First-principles data

DFT (PBEsol) gives ordered TiSi0.5Ge0.5 (#47) (+1.5% isotropic strain within the (001) plane) a lattice constant a of 3.685 angstrom, a b-axis length of 3.828 angstrom, a c lattice constant of 4.262 angstrom, a crystallographic density Dx of 5.426 g/cm^3, an average nearest-neighbor distance ⟨dNN⟩ of 2.657 angstrom and a minimum first-shell distance around Si of 2.657 angstrom. r2SCAN meta-GGA predicts that SnSiGeO6 (P1) has a lattice constant a of 4.880 angstrom, a b-axis length of 5.184 angstrom, a c lattice constant of 5.748 angstrom, a crystallographic density Dx of 4.054 g/cm^3, an average nearest-neighbor distance ⟨dNN⟩ of 1.695 angstrom and a minimum first-shell distance around Ge of 1.731 angstrom. DFT (PBEsol) predicts that L12 FeNi3 has a lattice constant a of 3.488 angstrom, a crystallographic density Dx of 9.079 g/cm^3 and an average nearest-neighbor distance ⟨dNN⟩ of 2.466 angstrom. Experimentally, FeNi3 (Pm-3m) has a = 3.545 Å (AuCu3 I type (L1_2)). DFT (PBE) predicts that a sheet of TaTe2 (tantalum(IV) telluride) has a lattice constant a of 3.691 angstrom, an average nearest-neighbor distance ⟨dNN⟩ of 2.807 angstrom and a height difference Δz between the highest and lowest atoms of 3.652 angstrom. DFT (PBEsol) gives Co5Ge2Si3 (P4/mmm) (at 2 GPa) a lattice constant a of 2.741 angstrom, a c lattice constant of 14.56 angstrom, a crystallographic density Dx of 7.956 g/cm^3, an average nearest-neighbor distance ⟨dNN⟩ of 2.390 angstrom, a minimum first-shell distance around Co of 2.335 angstrom and a maximum first-shell bond length around cobalt of 2.741 angstrom. DFT (PBEsol) gives InGaN2 (P3m1) (+4.5% biaxial strain in the (0001) plane) a lattice constant a of 3.505 angstrom, a c lattice constant of 16.04 angstrom, a crystallographic density Dx of 6.206 g/cm^3, an average nearest-neighbor distance ⟨dNN⟩ of 2.033 angstrom, a minimum first-shell distance around Ga of 1.935 angstrom and a maximum first-shell bond length around gallium of 2.091 angstrom. DFT (PBEsol) predicts that NaBiS2 (sodium bismuth disulfide) (#166) (-1.6% isotropic strain within the (0001) plane) has a lattice constant a of 3.949 angstrom, a c lattice constant of 20.45 angstrom, a crystallographic density Dx of 5.341 g/cm^3, an average nearest-neighbor distance ⟨dNN⟩ of 2.826 angstrom, a minimum first-shell distance around S of 2.805 angstrom and a maximum first-shell bond length around sulfur of 2.889 angstrom. DFT (PBEsol) predicts that ordered In0.75Ga0.25N (#6) has a lattice constant a of 5.588 angstrom, a b-axis length of 3.439 angstrom, a c lattice constant of 5.991 angstrom, a crystallographic density Dx of 6.782 g/cm^3, an average nearest-neighbor distance ⟨dNN⟩ of 2.049 angstrom and a cell angle beta (conventional cell) of 90.10 deg. rVV10 predicts that Ag2Bi2PNCl2 (#160) (at 1.5 GPa) has a lattice constant a of 4.003 angstrom, a c lattice constant of 42.34 angstrom, a crystallographic density Dx of 6.356 g/cm^3, an average nearest-neighbor distance ⟨dNN⟩ of 2.476 angstrom and a ⟨d⟩ from the Ag site to its 3 NNs of 2.387 angstrom. DFT (PBEsol) gives SiO2 (silicon(IV) oxide) (#139) (at 12 GPa) a lattice constant a of 8.652 angstrom, a c lattice constant of 5.211 angstrom, a crystallographic density Dx of 2.046 g/cm^3, an average nearest-neighbor distance ⟨dNN⟩ of 1.573 angstrom, a minimum first-shell distance around O of 1.570 angstrom and a maximum first-shell bond length around oxygen of 1.581 angstrom. Experimentally, SiO2 (phase not stated) at ambient pressure has a density of 2.6 g/cm³ (not fused silica). DFT (PBE) gives CrFeP (chromium iron phosphide) (#62) a lattice constant a of 5.809 angstrom, a b-axis length of 3.556 angstrom and a c lattice constant of 6.565 angstrom. Experiment gives it a = 5.833, b = 3.569, c = 6.658 Å (diffraction, on the paper's own axes). DFT (PBE) gives Ti4Fe2In5 (P2/m) a lattice constant a of 7.418 angstrom, a b-axis length of 3.039 angstrom, a c lattice constant of 8.969 angstrom and a cell angle beta (conventional cell) of 95.20 deg.